DFT results

| compound | symmetry | system | functional | result | measured |
|---|---|---|---|---|---|
| tetragonal Co2Ni3Si10 (cobalt nickel silicide) | I4/mmm | under an applied pressure of 6 GPa | GFN1-xTB (tight binding) | volume 13.7 Å³/atom | - |
| tetragonal InAlSb2 (indium aluminum antimonide) | P-4m2 | - | PBE | elastic constant C33 65.00 GPa; elastic constant C44 30.23 GPa; Poisson's ratio (Hill average) 0.265; Vickers hardness (empirical estimate) 3.637 GPa; longitudinal speed of sound in a polycrystal 3.961 km/s; transverse speed of sound in a polycrystal 2.240 km/s | - |
| Sc3GaP4 | Cm | - | HSE06 | calculated band gap 2.10 eV | - |
| hexagonal SiO2 | P6422 | (0001) in-plane biaxial strain of +3% | MS2 | calculated smallest direct gap 6.149 eV | unstrained SiO2 (P42/mnm): optical gap 8.75 eV (single crystal, 290 K, optical absorption threshold) |
| chalcopyrite LiInTe2 | - | - | PBE | hole mass (harmonic mean over directions) 0.360 m_e | - |
| monoclinic HfO2 | P21/c | - | PET-OMAD-S (machine-learned potential) | volume 11.3 Å³/atom | volume 11.53 Å³/atom (diffraction) |
| trigonal LaAlO3 (lanthanum aluminum oxide) | P3m1 | - | GW (G0W0 from PBEsol) | calculated band gap 3.81 eV | LaAlO3 (R-3c): band gap 5.6 eV (single crystal, optical measurement) |
| GaSnSbS4 | - | sheet | HSEsol | calculated band gap 0.85 eV | - |